La4IrCu2Si3HCl (R3m) by r²SCAN → calculated bandgap energy 0.00 eV
SnCrSbO6 (P42nm, No. 102) by HSE → calculated bandgap energy 3.56 eV
tetragonal BaCN2 by HSE → calculated bandgap energy 3.83 eV
PtGeSe (P213, No. 198) by DD-RSH-CAM with spin-orbit coupling → calculated bandgap energy 0.89 eV
Zn3Se2S (Cc, No. 9) by DD-r2SCANH with spin-orbit coupling → calculated bandgap energy 3.09 eV
SnBeAg2S4 (I-4, No. 82) by HSE → calculated bandgap energy 2.08 eV
Mg5InGa6Al3Te20 (C2) by HSE → calculated bandgap energy 2.00 eV
Ga2Zn2Rh8CsAs3 (P4/mmm, No. 123) by r²SCAN → calculated bandgap energy 0.00 eV
CsTi2Ir8Sb2 (Amm2) by r²SCAN → calculated bandgap energy 0.00 eV
Ge4Se7F2 (C2) by HSE06+D3 → calculated bandgap energy 2.78 eV
SrCaO4H2 (P2/m, No. 10) by HSE → calculated bandgap energy 4.80 eV
Al2GeSe (I-42d, No. 122) by HSE06+D3 → calculated bandgap energy 1.74 eV
InHg2Au2Pd11Sb2 (Cmmm, No. 65) by r²SCAN → calculated bandgap energy 0.00 eV
Zr8O15H2 (Pmm2, No. 25) by DD-r2SCANH with spin-orbit coupling → calculated bandgap energy 3.73 eV
Cu2BaO2 (I41/amd, No. 141) by r2SCAN+rVV10 → calculated bandgap energy 1.56 eV
PtBa3O4 (Pmm2, No. 25) by HSEsol → calculated bandgap energy 1.29 eV
Ag2Y7NaSi6As4 (Cm, No. 8) by r²SCAN → calculated bandgap energy 0.00 eV
RbKNaTlF6 (P21) by HSEsol → calculated bandgap energy 5.71 eV
Al4InN5 (Cmc21, No. 36) by HSE → calculated bandgap energy 4.12 eV; vs experiment: Al0.8In0.2N (alloy, P63mc): band gap = 4.44 eV (film, in the basal plane, 300 K, spectroscopic ellipsometry)
AlMgBO4 (I-4, No. 82) by HSE → calculated bandgap energy 6.95 eV
TaHf6GdO16 (P1, No. 1) by HSE → calculated bandgap energy 5.20 eV
zincblende InP by HSE → calculated bandgap energy 1.42 eV; vs experiment: band gap = 1.35 eV (300 K)
Hf18C12Te5 (P-62m, No. 189) by r²SCAN → calculated bandgap energy 0.00 eV
TiZrZn12Ba12S28 (I4/m, No. 87) by DD-r2SCANH with spin-orbit coupling → calculated bandgap energy 2.67 eV